[r²SCAN] TiSnO4 [I41md]: computed lowest direct bandgap = 2.196 eV
[HSE] PbSnSSe [R3m], +1.6% biaxial strain in the (0001) plane: computed lowest direct bandgap = 0.304 eV, strain-induced change in total energy = 2.966 meV/atom, avg. in-plane stress (+ = tension) = 1.221 GPa
[GGA-PBEsol] CsRbSbF5 [Amm2], biaxially strained by -1.6% in the (100) plane: computed lowest direct bandgap = 4.789 eV
[evGW@r²SCAN] Cu2GaScTe4 [I-4], at the lattice parameters of Cu2GaAlTe4: computed lowest direct bandgap = 1.913 eV
[LAK] Th2N2Se [P-3m1], -2% uniaxial strain along [1-100]: computed lowest direct bandgap = 2.073 eV
[HSE06+D3] GaTe [R-3m]: computed lowest direct bandgap = 1.254 eV; vs experimental value: GaTe (P63/mmc): smallest direct gap = 1.45 eV (film, optical transmission)
[LDA] In3Al3Sb2As4 [P3m1], biaxially strained by -1% in the (11-20) plane (remark: doubtful: the gap is so narrow that the bands may be crossed or inverted): computed lowest direct bandgap = 0.041 eV
[PBE0] Be2Zn3S2Se3 [R3m]: computed lowest direct bandgap = 3.719 eV
[mBEEF] Cd3PbSe4 [R3m]: computed lowest direct bandgap = 1.593 eV
[HSE] LaLuInF7 [Amm2]: computed lowest direct bandgap = 5.472 eV
[DD-r²SCANH] NaAl2S3I [Cm], -2.25% biaxial strain in the (001) plane, other dimensions held: computed lowest direct bandgap = 4.569 eV
[optB88-vdW] Ca2BiBr [R-3m], on the lattice of Ca2BiI: computed lowest direct bandgap = 0.570 eV
[HSE] CsInCl2 [C2/c]: computed lowest direct bandgap = 3.229 eV
[HSE] BeCN2 [I-4m2], biaxially strained by +1.5% in the (001) plane: computed lowest direct bandgap = 5.620 eV
[HSE] BaScSiF [P4/nmm]: computed lowest direct bandgap = 1.412 eV
[mTASK] cubic ZnTe, uniaxial [001] strain of +2.4%: computed lowest direct bandgap = 2.569 eV; vs experimental value: unstrained ZnTe (F-43m): band gap = 2.26 eV (bulk)
[r²SCAN] MgCdZnS3 [R3m], uniaxial [11-20] strain of +1%: computed lowest direct bandgap = 2.257 eV
[HSE] Cu2HgGeS2Te2 [C2], biaxially strained by +2% in the (010) plane: computed lowest direct bandgap = 0.697 eV, strain-induced change in total energy = 3.970 meV/atom, avg. in-plane stress (+ = tension) = 1.299 GPa
[LDA (VWN)] Ti3Pt3Ge2Pb [I-4m2]: computed lowest direct bandgap = 0.956 eV
[mBJ] N [P-1]: computed lowest direct bandgap = 9.683 eV; vs experimental value: N2 (Pa-3): optical gap = 8.5 eV (film, 6 K, VUV absorption)
[HSE] MgSc2ZrO6 [R3]: computed lowest direct bandgap = 6.185 eV
[GGA-PBEsol] RbClF [I4/mmm]: computed lowest direct bandgap = 3.046 eV
[HSE] BaLu2Se4 [Fd-3m]: computed lowest direct bandgap = 3.358 eV
[r²SCAN] Sc2In3AlN6 [Cmmm], on the lattice of Sc2Ga3AlN6: computed lowest direct bandgap = 2.992 eV
[M06-SX] CsPdBr3 [C2/m], biaxially strained by +3% in the (100) plane: computed lowest direct bandgap = 3.161 eV
[HSE] Tl3VSe4 [I-43m]: computed lowest direct bandgap = 2.413 eV
[evGW@r²SCAN] MgAl2GeN4 [I-42m]: computed lowest direct bandgap = 5.253 eV
[SCAN+rVV10] Ga3AlAs2Sb2 [Pmm2]: computed lowest direct bandgap = 0.283 eV
[HSE] GeSnO4 [P21/c]: computed lowest direct bandgap = 3.050 eV
[HSE] Ag2CdGeSe2Te2 [C2], uniaxial [010] strain of -0.5%: computed lowest direct bandgap = 0.724 eV
[LDA] 8H-SiC, uniaxial [0001] strain of -1.5%: computed lowest direct bandgap = 2.819 eV; vs experimental value: unstrained SiC (3C, F-43m): smallest direct gap = 5.8 eV (X5v-X1c critical point transition, assigned with band calculation, reflectivity)
[AM05] BiGaO3 [Cm], biaxially strained by +1% in the (001) plane: computed lowest direct bandgap = 3.015 eV